When BaSrZrTaO6 [F-43m] is calculated with SG4, the aggregate shear-wave velocity VS is 3.511 km s⁻¹ and the Debye temperature from elastic constants is 485.9 K.

When Zn on the Al site in LaAg3Al2 [P6/mmm, No. 191] (site fraction 1/12) is calculated with HSE06 hybrid DFT (remark: doubtful: it includes the strain energy of another functional's geometry), the ΔE_sub is 0.2 eV.

We ran vdW-DF-cx on CsRb4Br5(100) [Immm, No. 71] (9.8 Å thick film) and found that its ionization energy is 5.5 eV.

We ran DFT (PBEsol) on As on the Si site in zircon-type ZrSiO4 (site fraction 1/6) (remark: doubtful) and found that its ΔE_sub is 7.4 eV.

When Rb2MgCl2I2 [I4/mmm, No. 139] is calculated with r2SCAN+rVV10, the calculated bandgap energy is 4.3 eV.

We ran DFT (PBEsol) on Rb2LiCoCl6 [P-3m1, No. 164] (remark: doubtful) and found that its hole effective mass (harmonic mean over directions) is 4.476 m0.

We ran HSE06 hybrid DFT on Mn3Fe4 [C2/m, No. 12] (remark: doubtful: it includes the strain energy of another functional's geometry) and found that its E_f is 0.7 eV per atom.

When a sheet of Ga2TeSe [C2/m] (1 layer) is calculated with rVV10, the hole effective mass (harmonic mean over directions) is 2.109 m0.

We ran DFT (PBEsol) on Te on the Ir site in Ba2IrO4 [I4/mmm, No. 139] (site fraction 1/5) and found that its mean density of states in a window of roughly ±0.4 eV centred on EF is 0.371 states/eV per atom.

When neutral Ta on the Nb site in TaNb4Si3 [C2/c, No. 15] (32-atom supercell, referenced to the pure elements) is calculated with r2SCAN meta-GGA, the E_f is 0.1 eV.

When the (010) surface of Hf3Ti2C2N3 [Imm2] (8.9 Å film) is calculated with r2SCAN+SOC, the calculated bandgap energy is 0.0 eV.

When the (110) surface of RuNi4Al5 [P4/m] (13.6 Å film) is calculated with r2SCAN meta-GGA, the mean density of states in a window of roughly ±0.2 eV centred on EF is 0.434 states/eV per atom.

When MnSn4Te5(110) [I4, No. 79] (6.9 Å thick film) is calculated with r2SCAN+rVV10 (remark: not the ground state), the electron affinity is 3.6 eV.

We ran r2SCAN meta-GGA on L12 ZrAl3(111) [Pm-3m, No. 221] (9.4 Å thick film) and found that its mean density of states in a window of roughly ±0.2 eV centred on EF is 0.320 states/eV per atom.

When a neutral Se vacancy (site 1 of 7) in Pb6Sn2Se7Te [Pm, No. 6] (supercell size: 32 atoms) is calculated with LC-ωPBE, the calculated largest eigenvalue gap in the neighborhood of the Fermi level is 4.724 eV and the calculated HOMO-LUMO gap is 4.724 eV.

When P2WO8 [P-3m1, No. 164] is calculated with HSE06 hybrid DFT, the electron effective mass is 0.68 m0.

We ran BEEF-vdW on CaMg6Cu6 [P6/mmm, No. 191] and found that its mean density of states in a window of roughly ±0.4 eV centred on EF is 0.423 states/eV per atom.

When As on the O site in rutile SnO2 [P4_2/mnm, No. 136] (site fraction 1/16) is calculated with M08-HX, the calculated largest eigenvalue gap in the neighborhood of the Fermi level is 4.009 eV, the calculated HOMO-LUMO gap is 4.009 eV, the cell spin magnetic moment is 1 μB and the largest local spin magnetic moment μ_spin is 0.460 μB. Measurements on undoped SnO2 (tetragonal, P42/mnm) find a band gap of 3.6 eV.

We ran r2SCAN meta-GGA on Ti2CrCN2 [Immm, No. 71] and found that its mean density of states in a window of roughly ±0.4 eV centred on EF is 0.233 states/eV per atom, its spin polarization near the Fermi level is -25.60 % and its largest local spin magnetic moment μ_spin is 2.309 μB.

We ran SevenNet-0 (machine-learned potential) on AuCd-type MoIr and found that its mean atomic volume is 15 Å³/atom. In experiments on MoIr (Pmma), the volume is 14.64 Å³/atom (diffraction).

We ran DFT (PBEsol) on a (11-20) film of Mn3N (about 8 Å thick) (remark: doubtful) and found that its magnetization M is 0.5 μB per atom.

When Al2Sn4O11 [P-1] is calculated with r2SCAN+D3(BJ), the mean atomic volume is 12 Å³/atom.

We ran HISS on La2Pd6P(0001) [R-3m, No. 166] (17.0 Å thick film) and found that its calculated bandgap energy is 0.0 eV.

When Pt substituting for V in B-V2O5 [C2/c] (8.33% Pt) is calculated with HSE06 hybrid DFT, the calculated HOMO-LUMO gap is 1.443 eV, the cell spin magnetic moment is 1 μB and the largest local spin magnetic moment μ_spin is 0.553 μB.